Computed values

According to DFT-PBEsol, InAlN2 (P3m1) has a bulk elastic modulus of 162 GPa.

According to PET-OMat-S (machine-learned potential), VTaSe8 (P422, #89) has a bulk elastic modulus of 48 GPa.

At the MACE-MPA-0+D3(BJ) (machine-learned potential) level, Mg2Si (Fm-3m) shows a bulk elastic modulus of 56 GPa. Experiment gives it a bulk modulus of 55 GPa.

At the PET-OMAD-S (machine-learned potential) level, CsCl-type ruthenium monoaluminide shows a bulk elastic modulus of 205 GPa. Experiment gives it a bulk modulus of 208 GPa (polycrystal, experimental column of Table 8).

At the GFN1-xTB (tight binding) level, Ga2BAl3As6 (P31m, #157) shows a bulk elastic modulus of 73 GPa.

At the DFT (LDA) level, ordered MgSe0.5S0.5 (Cm, #8) shows a bulk elastic modulus of 55 GPa.

At the PET-OMAD-S (machine-learned potential) level, VTaIn2O8 (Amm2, #38) shows a bulk elastic modulus of 75 GPa.

At the MACE-MPA-0 (machine-learned potential) level, AlGaInAsSb2 (C222, #21) shows a bulk elastic modulus of 50 GPa.

According to DFT-PBEsol, Ta2LiNaO6 (R3, #146) has a bulk elastic modulus of 85 GPa.

At the MACE-MPA-0 (machine-learned potential) level, SnPbSSe (R3m, #160) shows a bulk elastic modulus of 45 GPa.

At the PET-MAD-S 1.6 (machine-learned potential) level, Zr4Hf2CN5 (C2/m, #12) shows a bulk elastic modulus of 211 GPa.

According to PET-MAD-S 1.6 (machine-learned potential), Tl3AsSeS2 (Cm, #8) has a bulk elastic modulus of 18 GPa.